DFT results

crystal & space group & system & theory & remark & result & measured \\
\hline
cubic Ga$_{4}$Mn & Im$\bar{3}$m, no. 229 & at 2 GPa & rSCAN & - & DOS within ~0.4 eV of E$_{F}$ 0.243 states/eV per atom; maximum local spin moment 1.770 Bohr magnetons & Ga4Mn (cubic PtHg4 type, Im-3m) at ambient pressure: ordered moment 0.8 μB (for Mn, 1.5 K, neutron powder diffraction) \\
Fe4CoNiB4 & C2/m & - & PBEsol & - & DOS within ~0.4 eV of E$_{F}$ 0.899 states/eV per atom; spin polarisation in the vicinity of the Fermi level -48.81 %; modulus of rigidity (Hill average) 131.2 GPa; Young's modulus (Voigt–Reuss–Hill average) 337.4 GPa; highest zone-center phonon frequency of the computed cell 801.7 cm⁻¹; maximum local spin moment 1.471 Bohr magnetons & - \\
GaAlIn₂N₃Sb & Pm, monoclinic & - & HISS & - & DOS within ~0.4 eV of E$_{F}$ 0.084 states/eV per atom; alloy formation enthalpy from the Pm parent compounds In$_{2}$Ga$_{2}$N$_{3}$Sb and In$_{2}$Al$_{2}$N$_{3}$Sb 12.18 meV atom⁻¹ & - \\
Zr4Ta4HgAu3 & I4mm & - & HSE06 & - & DOS within ~0.4 eV of E$_{F}$ 0.660 states/eV per atom & - \\
triclinic Hf$_{3}$Sr$_{3}$Sb$_{2}$P$_{4}$ & P$\bar{1}$, no. 2 & - & optB86b-vdW & - & DOS within ~0.4 eV of E$_{F}$ 0.224 states/eV per atom & - \\
hexagonal AlMg$_{3}$B$_{8}$ & P6/mmm, no. 191 & - & r2SCAN & - & DOS within ~0.4 eV of E$_{F}$ 0.181 states/eV per atom & - \\
tetragonal GaIn$_{5}$Rh$_{4}$Ru$_{2}$ & I4mm, no. 107 & +3% uniaxial strain along [110], other dimensions held & HSE06 & - & DOS within ~0.4 eV of E$_{F}$ 0.235 states/eV per atom; energy difference ΔE with respect to the unstrained lattice 11.25 meV atom⁻¹; σ$_{uniaxial}$ (tensile > 0) 7.390 GPa & - \\
monoclinic RbCsO$_{2}$Cl & Cm, no. 8 & - & r2SCAN & doubtful: the average over energy may be far from the value at the Fermi level itself, and can even change the other way & DOS within ~0.4 eV of E$_{F}$ 1.064 states/eV per atom & - \\
CaCu2O3 & Pmmn & - & WC & - & DOS within ~0.4 eV of E$_{F}$ 0.285 states/eV per atom & - \\
monoclinic Zn$_{2}$MgSbAs & C2/m, no. 12 & - & PBEsol & - & DOS within ~0.4 eV of E$_{F}$ 0.140 states/eV per atom & - \\
monoclinic AlGa$_{4}$BN$_{2}$As$_{4}$ & Cm, no. 8 & - & r2SCAN & - & DOS within ~0.4 eV of E$_{F}$ 0.067 states/eV per atom; highest zone-center phonon frequency of the computed cell 621.3 cm⁻¹; alloy formation enthalpy from the P3m1 parent compounds Ga$_{2}$AlNAs$_{2}$ and Ga$_{2}$BNAs$_{2}$ 20.18 meV atom⁻¹ & - \\
orthorhombic PbGe$_{5}$C$_{2}$ & Pmm2, no. 25 & - & PBEsol & - & DOS within ~0.4 eV of E$_{F}$ 0.094 states/eV per atom; modulus of rigidity (Hill average) 57.71 GPa; Young's modulus (Voigt–Reuss–Hill average) 141.3 GPa; highest zone-center phonon frequency of the computed cell 665.3 cm⁻¹; ν$_{H}$ 0.224; longitudinal wave speed c$_{L}$ in a polycrystal 4.947 km/s & - \\
orthorhombic AlAgTe$_{2}$ & Pmn2$_{1}$, no. 31 & - & PBEsol+D3(BJ) & - & DOS within ~0.4 eV of E$_{F}$ 0.067 states/eV per atom & - \\
monoclinic Sn$_{2}$Sr$_{2}$AsP & Pm, no. 6 & - & PBEsol & - & DOS within ~0.4 eV of E$_{F}$ 0.418 states/eV per atom; highest zone-center phonon frequency of the computed cell 262.5 cm⁻¹ & - \\
tetragonal Fe$_{3}$Ti$_{2}$Sc & P4/mmm, no. 123 & - & r2SCAN & - & DOS within ~0.4 eV of E$_{F}$ 0.715 states/eV per atom & - \\
monoclinic RuIr & C2/m, no. 12 & - & optB86b-vdW & - & DOS within ~0.4 eV of E$_{F}$ 0.983 states/eV per atom; enthalpy of mixing ΔH$_{mix}$ with respect to pure P63/mmc ruthenium and P63/mmc iridium -76.27 meV atom⁻¹ & - \\
Zr6InGa2N3 & C2/m & on the lattice of Zr6AlGa2N3 & r²SCAN+rVV10 & - & DOS within ~0.4 eV of E$_{F}$ 0.366 states/eV per atom & - \\
monoclinic Zn$_{4}$Au$_{4}$AgMgBa$_{2}$ & C2/m, no. 12 & - & vdW-DF3-opt1 & - & DOS within ~0.4 eV of E$_{F}$ 0.434 states/eV per atom & - \\
tetragonal Fe$_{8}$SbAs$_{3}$ & I4mm, no. 107 & - & HSE06 & - & DOS within ~0.4 eV of E$_{F}$ 0.340 states/eV per atom; spin polarisation in the vicinity of the Fermi level -27.51 %; maximum local spin moment 3.279 Bohr magnetons; alloy formation enthalpy from the P4/nmm parent compounds Fe$_{2}$As and Fe$_{2}$Sb 27.10 meV atom⁻¹ & - \\
trigonal Mo$_{2}$Ti$_{2}$Se$_{5}$Te$_{3}$ & P3m1, no. 156 & +1% biaxial strain in the (0001) plane & r²SCAN+rVV10 & - & DOS within ~0.4 eV of E$_{F}$ 0.302 states/eV per atom; energy difference ΔE with respect to the unstrained lattice 2.157 meV atom⁻¹; mean in-plane stress (negative in compression) 1.567 GPa & - \\
monoclinic AlTe & C2/m, no. 12 & - & LDA & - & DOS within ~0.4 eV of E$_{F}$ 0.407 states/eV per atom & - \\
Au2SnTe3 & Cmc21 & - & vdW-DF-cx & - & DOS within ~0.4 eV of E$_{F}$ 0.424 states/eV per atom & - \\
TiWC & I41md & - & optB86b-vdW & - & DOS within ~0.4 eV of E$_{F}$ 0.434 states/eV per atom & - \\
monoclinic InCdTi$_{10}$ & C2/m, no. 12 & -3% uniaxial strain along [100], other dimensions held & optPBE-vdW & - & DOS within ~0.4 eV of E$_{F}$ 1.359 states/eV per atom; energy difference ΔE with respect to the unstrained lattice 7.781 meV atom⁻¹; σ$_{uniaxial}$ (tensile > 0) -4.040 GPa & - \\